Computed values

NiSi2 [Fm-3m], -2.25% uniaxial strain along [001] by DFT (r2SCAN) => N(E) within ~0.2 eV of E<sub>F</sub> 0.270 states/eV per atom, Fermi velocity averaged over the Fermi surface 6.570 10⁵ m/s, Drude plasma energy ħω_p averaged over directions 5.361 eV, intraband plasma energy for polarisation parallel to the basal plane 5.483 eV, ħω_p,c 5.107 eV, direction-averaged resistivity scaling figure of merit (ρ<sub>0λ</sub>) 13.84 10⁻¹⁶ Ω m²; vs experiment: unstrained NiSi2 (Fm-3m): plasma energy = 4.6 eV (Drude fit to optical constants); unstrained NiSi2 (Fm-3m): plasma energy = 4.6 eV
BN [F-43m], +1.2% uniaxial strain along [001] by HSE06@PBE => calculated band gap 5.7 eV; vs experiment: unstrained BN (zincblende, F-43m): band gap = 6.4 eV (300 K, indirect)
zincblende gallium phosphide, (001) biaxial strain, ε = +1.5% by MACE-MPA-0 (machine-learned potential) => energy relative to the unstrained structure 3.492 meV per atom, mean in-plane stress (negative in compression) 1.775 GPa
Ag1 Li1 [R-3m, rhombohedral] by DFT (PBEsol) => calculated band gap 0.0 eV